| crystal | symmetry | system | theory | minimum direct G0W0 band gap (r2SCAN starting point) [eV] | ΔE<sub>g</sub> (direct minus fundamental, G0W0 from r²SCAN) [eV] | expt. |
|---|---|---|---|---|---|---|
| LiBePO<sub>4</sub> | R3, #146 | - | G₀W₀@r²SCAN | 10.13 | 0.11 | - |
| CsPF<sub>6</sub> | R-3m, #166 | - | G₀W₀@r²SCAN | 13.05 | 0.00 | - |
| LaSeS | C2/m, #12 | start: r²SCAN | G₀W₀@r²SCAN | 2.91 | 0.25 | - |
| LiHS | C2, #5 | start: r²SCAN | G₀W₀@r²SCAN | 6.57 | 0.00 | - |
| half-Heusler TaRhSn | - | start: r²SCAN | G₀W₀@r²SCAN | 1.81 | 0.48 | - |
| Cu<sub>2</sub>GaAlSe<sub>4</sub> | Pc, #7 | start: r²SCAN | G₀W₀@r²SCAN | 1.27 | 0.00 | - |
| KB<sub>2</sub>F<sub>7</sub> | Pca2<sub>1</sub>, #29 | start: r²SCAN | G₀W₀@r²SCAN | 14.10 | 0.01 | - |
| SrLu<sub>2</sub>O<sub>4</sub> | Cmcm, #63 | start: r²SCAN | G₀W₀@r²SCAN | 5.43 | 0.14 | - |
| Ne<sub>2</sub>MoS<sub>2</sub> | P3m1, #156 | - | G₀W₀@r²SCAN | 2.40 | 0.00 | - |
| KHSO<sub>4</sub> | P2<sub>1</sub>2<sub>1</sub>2<sub>1</sub>, #19 | - | G₀W₀@r²SCAN | 9.48 | 0.02 | - |
| Sr<sub>2</sub>GaNbO<sub>6</sub> | I4/m, #87 | - | G₀W₀@r²SCAN | 5.46 | 0.00 | band gap 3.8 eV (powder, diffuse reflectance) |
| apatite-type Sr<sub>5</sub>(PO<sub>4</sub>)<sub>3</sub>Br | - | - | G₀W₀@r²SCAN | 8.17 | 0.09 | - |
| TaBr<sub>4</sub>F | I4/m, #87 | - | G₀W₀@r²SCAN | 3.80 | 0.06 | - |
| GeSiH<sub>2</sub>Cl<sub>6</sub> | P3, #143 | - | G₀W₀@r²SCAN | 8.39 | 0.00 | - |
| Li<sub>4</sub>GeO<sub>4</sub> | Cmcm, #63 | start: r²SCAN | G₀W₀@r²SCAN | 7.69 | 0.00 | - |
| Li2ZrN2 | P-3m1 | start: r²SCAN | G₀W₀@r²SCAN | 3.60 | 0.68 | - |
| cubic CsSrCl<sub>3</sub> | - | start: r²SCAN | G₀W₀@r²SCAN | 8.40 | 0.19 | - |
| RbLiSiP<sub>2</sub> | Cmme, #67 | - | G₀W₀@r²SCAN | 2.98 | 0.71 | - |
| Se<sub>6</sub>Br<sub>3</sub>Cl | P1, #1 | start: r²SCAN | G₀W₀@r²SCAN | 1.89 | 0.04 | - |
| Sn2P2S6 | P-1 | start: r²SCAN | G₀W₀@r²SCAN | 3.24 | 0.11 | - |
| CsK<sub>2</sub>Sb | Fm-3m, #225 | start: r²SCAN | G₀W₀@r²SCAN | 2.23 | 0.00 | band gap 1.0 eV |
| Bi2S11 | Pmn21 | start: r²SCAN | G₀W₀@r²SCAN | 2.69 | 0.15 | - |
| Ba<sub>5</sub>Mg<sub>2</sub>Th<sub>2</sub>O<sub>11</sub> | I4/mmm, #139 | start: r²SCAN | G₀W₀@r²SCAN | 4.11 | 0.15 | - |
| NaTl<sub>2</sub>VSe<sub>4</sub> | I-42m, #121 | start: r²SCAN | G₀W₀@r²SCAN | 2.18 | 0.02 | - |